Calculated properties

## rhombohedral ordered AlP0.8Sb0.2 [R3m]
PET-OMAD-S (machine-learned potential) results
volume per atom: 22 A^3/atom

## VH4O2Cl2 [C2/m]
hybrid DFT (HSE06) results
remark: not the ground state
ΔHf: -1.4 eV per atom

## cubic CaYAgGa [F-43m]
OFR2 results
volume per atom: 23 A^3/atom

## hexagonal Y3Au2CuAl3 [P-62m]
MACE-MPA-0 (machine-learned potential) results
remark: without LO-TO splitting
highest phonon wavenumber at q = 0 (without LO–TO splitting): 237 1/cm

## rock-salt TiC [Fm-3m]
DFT (r2SCAN) results
volume per atom: 10 A^3/atom
experiment: volume = 10.13 Å³/atom (diffraction)

## ZnN6 [C2]
DFT-PBEsol results
Debye characteristic temperature from elastic data: 236.8 K

## monoclinic RbTl3In4Se4 [Cm]
AM05 results
remark: doubtful: it includes the strain energy of another functional's geometry
ΔHf: -0.4 eV per atom

## tetragonal PdAuAgIn [I-4m2]
r2SCAN+SOC results
ΔHf: -0.3 eV per atom

## wurtz-kesterite Ag2ZnSiS4, +1.5% biaxial strain in the (010) plane
DFT (r2SCAN) results
static dielectric constant: 9

## RhPt2Ge2 [P-3m1]
vdW-DF3-opt1 results
N(E) within ~0.2 eV of EF: 0.558 states/eV per atom

## trigonal ordered Sn0.25Ge0.125Si0.625 [P3m1]
DFT (r2SCAN) results
volume per atom: 24 A^3/atom

## In3Ga3S3TeSe2 [P31m]
DFT (LDA) results
remark: doubtful: the gap is so narrow that the bands may be inverted
hole effective mass (harmonic mean over directions): 0.239 m_e

## cubic TaZr3C4 [Pm-3m]
HSE03 results
calculated band gap: 0.0 eV

## orthorhombic NbVFe [Imma], on the lattice of NbMnFe
DFT (r2SCAN) results
N(E) within ~0.2 eV of EF: 1.110 states/eV per atom

## SrCa2Se3 [P-3m1]
OFR2 results
ΔHf: -2.2 eV per atom

## orthorhombic ordered MgS0.25Se0.25Te0.5 [Amm2]
PET-OMat-S (machine-learned potential) results
remark: without LO-TO splitting
highest phonon wavenumber at q = 0 (without LO–TO splitting): 292 1/cm